DFT results

Task: estimate the CAM-B3LYP result for a selenium substitutional on carbon in 3R β-CuCNS (25% Se) (remark: doubtful).
Answer: calculated maximum gap around the Fermi energy 3.789 eV
Experiment gives undoped CuCNS (beta, hexagonal (rhombohedral), R3m) a band gap of 3.6 eV (powder, UV-visible absorption).

Q: What does r²SCAN give for InMoO₄ (P2₁/c) (remark: doubtful)?
A: The calculated maximum gap around the Fermi energy is 1.763 eV.

Task: estimate the DD-RSH-CAM+SOC result for a neutral oxygen vacancy defect (site 5 of 6) in NbZnLaBaO₆ (P1) (40-atom cell).
Answer: calculated maximum gap around the Fermi energy 3.245 eV and calculated energy gap between occupied and unoccupied states 3.245 eV

Task: estimate the HSEsol result for Pb₃Se₂Te (P2/m).
Answer: calculated maximum gap around the Fermi energy 0.545 eV and calculated energy gap between occupied and unoccupied states 0.545 eV

Q: What does HSE06 give for a neutral mercury vacancy defect (next to 3 S and 1 Te) in Hg₂Cd₂STe₃ (P3m1) (32-atom cell)?
A: The calculated maximum gap around the Fermi energy is 1.023 eV and the calculated energy gap between occupied and unoccupied states is 0.000 eV.

Q: What does TASK give for a hafnium substitutional on scandium in AgScSe₂ (P3̄m1) (1 in 9)?
A: The calculated maximum gap around the Fermi energy is 1.403 eV and the calculated energy gap between occupied and unoccupied states is 0.000 eV.

Q: What does HSE06 give for an antimony substitutional on selenium in NbCu₃SeTe₃ (R3m) (1 in 4)?
A: The calculated maximum gap around the Fermi energy is 1.399 eV and the calculated energy gap between occupied and unoccupied states is 0.000 eV.

Task: estimate the r²SCAN+rVV10 result for a magnesium substitutional on thallium in GaTlO₂ (Ima2) (1 in 8).
Answer: calculated maximum gap around the Fermi energy 1.552 eV and calculated energy gap between occupied and unoccupied states 0.312 eV